Calculated properties

trigonal ordered SnS1.5Se0.5 (No. 156) (constrained to the W2S3Se lattice) was studied in PBE+D3(BJ), where its mean nearest-neighbor separation equals 2.590 Å.
cubic TiCrCo4 (No. 216) was studied in PBEsol, where its near-Fermi-level density of states (DOS, window half-width ≈ 0.2 eV) equals 1.534 states/eV per atom, its spin polarisation of the electronic states near the Fermi level equals -9.33 % and its maximum local spin moment equals 2.640 μ_B.
In experiments on MnPd (P4/mmm), the ordered moment is 4.4 μB (for Mn, neutron diffraction). B2 MnPd was studied in LDA (remark: not the ground state), where its near-Fermi-level density of states (DOS, window half-width ≈ 0.2 eV) equals 0.685 states/eV per atom, its avg. Fermi velocity v_F equals 4.993 10⁵ m/s, its spin polarisation of the electronic states near the Fermi level equals -47.69 % and its maximum local spin moment equals 3.727 μ_B.
Within PET-OMat-S (machine-learned potential), orthorhombic NbWCN (No. 25) ((010) in-plane biaxial strain of -3%) is found to have a lowest optical phonon frequency at Γ (imaginary shown as negative) of 206.1 cm^-1.
Within PBEsol, InAlO3 (R3m) is found to have a single-crystal elastic constant C33 of 324.1 GPa, a single-crystal elastic constant C44 of 105.2 GPa, a Poisson's ratio (Hill) of 0.304, a longitudinal sound velocity v_l (polycrystalline) of 7.390 km s⁻¹, a polycrystalline shear wave velocity of 3.920 km s⁻¹ and a Debye characteristic temperature from elastic data of 587.7 K.
Within PBE, orthorhombic V2AuAl4 (No. 63) is found to have a lattice parameter a of 3.847 Å, a unit-cell parameter b of 29.38 Å and a unit cell dimension c of 3.785 Å.
Experimentally, SiO2 (amorphous) has an electron mass of 0.5 m_e (film, tunnelling effective mass, thermally grown thin oxide, Fowler-Nordheim tunnelling). high quartz (SiO2) ((10-10) in-plane biaxial strain of +1.5%) was studied in PBE, where its average electron effective mass equals 2.76 m_0.
PbTiO2S (P4/mmm) was studied in MACE-MPA-0+D3(BJ) (machine-learned potential), where its ΔE_f equals -1.9 eV per atom.
Within PBE, orthorhombic VSnS4 (No. 65) (P = 3 GPa) is found to have a near-Fermi-level density of states (DOS, window half-width ≈ 0.2 eV) of 0.325 states/eV per atom, a spin polarisation of the electronic states near the Fermi level of 64.05 % and a maximum local spin moment of 1.464 μ_B.
Measurements on YTiO3 (Pnma) find a volume of 11.55 Å³/atom (293 K, diffraction). cubic YTiO3 (No. 221) was studied in PBEsol, where its average volume per atom equals 11 Å^3/atom.
Within LDA, monoclinic Mg6S2SeTe3 (No. 8) is found to have a ρ of 3.404 g/cm³, a mean nearest-neighbor separation of 2.535 Å, a lattice parameter a of 15.74 Å, a unit-cell parameter b of 4.290 Å, a unit cell dimension c of 10.04 Å and an angle between the a and c axes of the conventional cell of 104.8 °.
A sheet of In2SeS (+4% uniaxial strain in its plane, at right angles to a shortest lattice vector) was studied in PBEsol+D3, where its ionization energy equals 6.1 eV.